First-principles data

At the vdW-DF level, Li2Zn2AlSb [R3m] shows a V/N of 20 A^3/atom.

As measured, GaP (F-43m) has a volume of 20.24 Å³/atom (diffraction). According to RPBE+D3, zinc-blende gallium phosphide [F-43m] has a V/N of 21 A^3/atom.